transition-state theory on ωB97M-V//r2SCAN+rVV10 run on β-Si3N4(0001) with 6.0 OH/nm² and 6.0 NH/nm², reaction Ru(PhEt)(Et-chd) → Ru(PhEt)* + Et-chd (Ru(PhEt)(Et-chd) = (1-ethyl-1,4-cyclohexadiene)(ethylbenzene)ruthenium), 10 Pa gas pressure, 1.50 nm² cell (remark: r2SCAN+rVV10 missed its lab check on sticking probabilities; a lower path may exist; from a constrained structure, not a true saddle; the slab has a lower form; with estimated vibrations) finished: log₁₀ of the net reaction rate per surface site (s⁻¹) at 150 °C, side reactions ignored = -24.1, log₁₀ of the net reaction rate per surface site (s⁻¹) at 250 °C, side reactions ignored = -19.9, log₁₀ of the net reaction rate per surface site (s⁻¹) at 350 °C, side reactions ignored = -17.1, log₁₀ of the net reaction rate per surface site (s⁻¹) at 450 °C, side reactions ignored = -15.0
harmonic transition-state theory on RPBE//rev-vdW-DF2 run on AlH(CH3)2(a) → AlH(CH3)(a) + CH3(a), θ-CuAl2(001), Al termination finished: log10(k1/s⁻¹), forward step, T = 200 °C = 8.5, log10(k1/s⁻¹), forward step, T = 300 °C = 9.0, log10(k1/s⁻¹), forward step, T = 400 °C = 9.4, lg(k_rev/s⁻¹) at 300 °C, site-normalised, unit coverages = 7.4, log10 of the reaction probability per incident gas molecule at 300 °C = -0.4
r2SCAN+rVV10//rev-vdW-DF2 run on Ti(NH)Cl4 adsorbate on the N/Ti-terminated TiN(100) facet (remark: the same calculation in rev-vdW-DF2 missed its lab check) finished: energy of formation from Ti(s), HCl(g), NH3(g) and H2(g) = -9.24 eV
rev-vdW-DF2 run on surface step TaF5* + AlCl3* → AlCl3F* + TaF4* on the aluminum-terminated (110) face of Al3Ta finished: d(Ta–F) at the transition state for the bond being cleaved = 2.83 Å, F-Al bond length in the transition state (forming bond) = 2.62 Å, ν_imag of the transition state (magnitude, slab frozen) = 119 cm-1, net Bader charge of the adsorbate at the transition state = -3.32 e, ZPE correction to Ea,fwd = -0.02 eV
HSE06 (partly with r2SCAN force constants) + T-matrix and Boltzmann transport run on wurtzite GaN [P6_3mc], Mo at the Ga position (MoGa), defect density 1e20 cm-3, +1 charge state, 2 unpaired spins, electron-phonon scattering not included (remark: the same calculation in r2SCAN missed its lab check on dopants that give free carriers; the defect's scattering is probably a little low; leaves out scattering by the defect's spin or reorientation; from a small supercell, whose images affect the defect strongly) finished: κL (⊥ c, 300 K) = 150 W/(m K), lattice thermal conductivity along the c axis at 300 K = 132 W/(m K)
rev-vdW-DF2 run on *Mo(PF3)3 → *Mo(PF3)2 + *PF3 on the Si-terminated (110) facet of Mo3Si (remark: this method missed its lab check) finished: forward activation barrier from the adsorbed reactant = 1.26 eV
r2SCAN ΔSCF run on W(110)/a-HfO2/W(110) stack with 6.2 extra O atoms per nm², W atom (bonded to 2 O at 2.14 to 2.23 Å and 6 W at 2.60 to 3.35 Å; in the electrode's outer plane) in a stack (remark: atoms' shifts narrowly missed their lab check; one small model of the interface; the stack has a lower, rebuilt form) finished: W 4f7/2 core-level binding energy referenced to EF and calibrated against one experimental peak = 31.41 eV, W 4f core-level shift (CLS) with respect to the mean line inside the electrode = 0.33 eV
ωB97X-D3(BJ) run on gaseous SiH2(OMe), name: dihydrido(methoxo)silicon finished: zero-point energy = 1.577 eV, lowest harmonic vibrational wavenumber = 92 cm-1, maximum harmonic wavenumber ν̃_max = 3140 cm-1
ωB97M-V/SMD//B3LYP-D4 with 12 explicit outer waters plus a DLPNO-CCSD(T) correction found without them run on the aqueous half-reaction [Sn(C6H4O2)(OH)2(H2O)2] + 2 e⁻ ⇌ [Sn(C6H4O2)(OH)2]²⁻ + 2 H2O, ligand, in any protonation state: catecholate (remark: the method's mean absolute error on like measurements is 0.09 V) finished: standard electrode potential relative to the standard hydrogen electrode (SHE) = -0.61 V
PBE0-D3(BJ) run on gas-phase reaction Ga(nPr)3 → GaH(nPr)2 + propene finished: absolute wavenumber of the transition state's imaginary normal mode = 704 cm-1, r‡(C···H), breaking = 1.703 Å, r‡(Ga···C), breaking = 2.155 Å, forming Ga-H bond length in the transition state = 1.673 Å
r²SCAN run on single Cl-for-O substitution in an amorphous oxide with cation composition In:Ga:Zn = 3:1:1, EF = EC, with ½Cl2 and ½O2 as reference states (remark: a learned potential made the glass; not checked against measurements; the sites that gave a value needn't be typical; some sites trap no further electrons; some of its traps are shallow in r2SCAN, and may ionise in a larger cell) finished: formation energy spread (1σ) over sites at charge -1 = 0.75 eV
harmonic transition-state theory on rev-vdW-DF2 run on reaction MoHCp2* → MoH(Cp)* + (Cp)* on Mo/N-terminated β-Mo2N(001) (remark: this method missed its lab check on barriers; no saddle, as the path falls straight to the products) finished: log10(k1/s⁻¹), forward step, T = 200 °C = 12.3, log10(k1/s⁻¹), forward step, T = 300 °C = 12.4, log10(k1/s⁻¹), forward step, T = 400 °C = 12.5, lg(k_rev/s⁻¹) at 300 °C, site-normalised, unit coverages = 8.5
RPBE//r2SCAN+rVV10 run on otherwise hydrogen-covered 4H-SiC(0001), reaction CH3* → CH2* + H* (decomposition of an adsorbed fragment; the group's H moves to a surface Si atom that is two bonds from its site) at two neighbouring top atoms (Si-CH3 and bare Si), in-plane supercell area 0.98 nm² (remark: not checked against measurements) finished: energy of the products relative to the reactants = 0.66 eV
rev-vdW-DF2 run on BBB adsorbate on the Co/Si-terminated CoSi(100) facet (remark: the surface itself rearranges; an adsorbed atom has sunk below the surface) finished: smallest bond length between B of the adsorbate and Co of the surface = 1.91 Å, smallest bond length between B of the adsorbate and Si of the surface = 2.07 Å, max. B-B bond length (adsorbate) = 1.72 Å
scalar-relativistic r2SCAN run on isolated neutral Kr–Hg atom pair, lowest-energy electronic solution found, vs. two non-interacting atoms (remark: not checked against measurements) finished: interaction energy at a separation of 0.8 Å = 650.3 eV, interaction energy at a separation of 0.9 Å = 401.9 eV, interaction energy at a separation of 1 Å = 252.5 eV, interaction energy at a separation of 1.1 Å = 162.2 eV, interaction energy at a separation of 1.2 Å = 106.6 eV, interaction energy at a separation of 1.3 Å = 71.47 eV
transition-state theory on HSE06-D3(BJ)//r2SCAN+rVV10 run on amorphous SiO2 with 4.1 OH/nm², reaction [C2H3O2]* + HfCp(OMe)3 → OMe* + [C2H3O2]Hf(C5H5)(OMe)2 (HfCp(OMe)3 = (cyclopentadienyl)trimethoxohafnium) at a full inhibitor layer of acetic acid (bound by AcOH + OH* → C2H3O2* + H2O; 3.4 per nm²), 10 Pa gas pressure, 1.45 nm² cell (remark: not checked against measurements; one patch of a glass that a learned potential made; the slab has a lower form; with estimated vibrations) finished: log10[k(250 °C)/s⁻¹] for the adsorbed precursor state reacting = 5.8
a mean-field microkinetic model on rev-vdW-DF2 (worse than guessing on published processes) run on thermal ALD of Ru on Ru(0001) using Ru(MeCp)2 followed by O3, doses: 10 Pa for 2 s then 100 Pa for 10 s, with 5 s purges (remark: this model missed its lab check; the model has no sink for the precursor's carbon, so any that stays limits growth; no growth of Ru, with solid RuO2 favoured; that may be false, as this functional puts deposition too far uphill) finished: net growth per cycle (GPC) of Ru at 100 °C = 0.00 atoms/nm², net growth per cycle (GPC) of Ru at 200 °C = 0.00 atoms/nm²
ωB97X-D3(BJ) run on gaseous Hf(OSiH2OSiH2CH3)(CH3O)(MeCp)2 finished: electric dipole moment = 3.36 D
optB88-vdW//r2SCAN+rVV10 run on clean W(110), reaction triazole → C2H3N3* (with its ring open; triazole = 1,2,4-triazole), in-plane cell area 1.13 nm² (remark: r2SCAN+rVV10 missed its lab check on barriers) finished: activation barrier relative to the adsorbed state = 0.19 eV, saddle-point energy relative to the isolated reactants = -1.86 eV
r2SCAN+rVV10 with HSE06 band edges + a hydrogenic model with r2SCAN's band mass run on zinc-blende AsIn, F interstitial (F_i), optimal growth conditions for doping, F at -3.54 eV on a chemical-potential scale where the pure element is 0 (remark: a lower state may be missing; not checked against measurements) finished: energy of formation for net charge 0 with the electron chemical potential at the VBM = 1.23 eV
r²SCAN run on zinc-blende Si0.5Ge0.5, Y at the Si position (YSi), ordered alloy, lowest-energy configuration for each charge state (remark: not checked against measurements) finished: relaxation volume for q = -1, EF at the VBM = 13.3 Å³, relaxation volume of the defect with charge -1, electron chemical potential at the CBM = 16.1 Å³, dE_f/dε_∥ ((001) biaxial strain, tension positive, charge state -1, EF = E_VBM) = -91 meV/%, dE_f/dε for uniaxial stress ∥ [110] (ε > 0 in tension, q = -1, EF = E_VBM, min. over orientations) = -59 meV/%, max ∂E_form/∂ε for [110] uniaxial stress, tension positive, maximum taken over orientations, charge state q = -1, εF = VBM = -29 meV/%
RPBE run on BePd2 [I4/mmm] finished: a-axis lattice constant = 2.797 Å, unit cell dimension c = 9.9427 Å [experimental value: a = 2.75, c = 9.715 Å (295 K, powder X-ray diffraction)]
r2SCAN-D4//ωB97X-D3(BJ) run on gas-phase dissociative ionization e⁻ + IrCp(CO)(PH3) → Ir(CO)(PH3)⁺ + Cp + 2 e⁻ (remark: not checked against measurements) finished: thermodynamic threshold (T = 0 K) = 11.44 eV
CCSD(T)//ωB97X-D3(BJ) run on dissociative electron attachment to gas-phase SiCl(NH2)3 yielding Cl⁻ and Si(NH2)3 (remark: not checked against measurements) finished: thermodynamic threshold (T = 0 K) = 1.60 eV
optB88-vdW//rev-vdW-DF2 run on surface reaction Rh(CH2CHCH2)(CO)_ads → Rh(CH2CHCH2)_ads + CO_ads at the Al/Rh-terminated (110) surface of RhAl (remark: this method puts whole depositions too far uphill) finished: reaction energy for separately adsorbed reactants and products = 0.35 eV
CCSD(T)//ωB97X-D3(BJ) run on reaction NbO(g) → Nb(g) + O(g) (remark: not checked against measurements; some of this molecule's thresholds have a large triples correction) finished: BDE(0 K) = 7.75 eV
HSE06 run on monoclinic HfO2 [P21/c], Ta on Hf's site, net spin 1 μB at charge 0 and 2 μB at charge -1 (remark: such values missed their lab check) finished: Franck–Condon shift dFC in charge state 0, from the geometry of charge state -1 = 0.84 eV, mean number of phonons emitted (Huang–Rhys factor) on relaxing in charge state 0 from the charge -1 geometry = 16, effective mode energy in charge state 0, one-dimensional 0/-1 configuration coordinate = 45 meV, Franck–Condon shift dFC in charge state -1, from the geometry of charge state 0 = 0.74 eV, mean number of phonons emitted (Huang–Rhys factor) on relaxing in charge state -1 from the charge 0 geometry = 14, effective mode energy in charge state -1, one-dimensional 0/-1 configuration coordinate = 42 meV
ωB97M-V//ωB97X-D3(BJ) run on gaseous SiMe3(nBu), name: butyltrimethylsilane finished: energy change on structural relaxation of the cation after vertical ionization = -0.96 eV
scalar-relativistic r2SCAN run on isolated neutral Cs–Lu atom pair, lowest state found, V(r)/(Z_1Z_2e²/4πε_0r) (remark: not checked against measurements) finished: screening function φ(2.6 Å) = 3.6e-05, screening function φ(2.8 Å) = 7.5e-06, screening function φ(3 Å) = -9.88e-06, screening function φ(3.25 Å) = -2.13e-05
r2SCAN-D4/SMD//B3LYP-D4 run on aqueous Si-Ge scission with HF as the etching species (SiH(SiH3)2-GeH3 cluster for SiGe), plus 3 explicit H2O, etchant conc. 1 M, proceeding associatively (remark: this method missed its lab check) finished: Gibbs energy change ΔG for forming the prereaction complex from the separated reactants at 25 °C = 31.4 kJ/mol, ΔG of the first intermediate (adduct) vs. separated reactants at 25 °C = 76.9 kJ/mol, ΔG(IM2) relative to isolated reactants (bond cleaved, new group on central atom, T = 25 °C) = 105.8 kJ/mol, free energy of the product complex with respect to the isolated reactants at 25 °C = -10.6 kJ/mol
r2SCAN + harmonic transition-state theory run on V_O defect in the interface region of a-HfO2 on a-InGaZnO4, 1.0 Å into the amorphous InGaZnO4 from interface 1, total charge +1, reaction: H in the O vacancy → the vacancy + H on a nearby anion (remark: one path at one site in one model; may include a change elsewhere in the stack; only H's modes are counted; no tunnelling; not checked against measurements) finished: forward kinetic isotope effect, kH/kD, at 125 °C = 1.9, forward kinetic isotope effect, kH/kD, at 400 °C = 1.6
PBEsol on r2SCAN+rVV10 geometries run on perovskite BaTiO3 with 1 Sn for Ti in 8 formula units, stress-free, space group R3m, pseudocubic axes a ≤ b ≤ c (remark: not checked against measurements) finished: mean Born dynamical charge of tin in the a direction = 5.21 e, mean tin dynamical effective charge along the b axis = 5.21 e, ⟨Z*cc⟩ of Sn = 5.21 e, mean Born dynamical charge of oxygen in the a direction = -2.91 e, mean oxygen dynamical effective charge along the b axis = -2.91 e, ⟨Z*cc⟩ of O = -2.91 e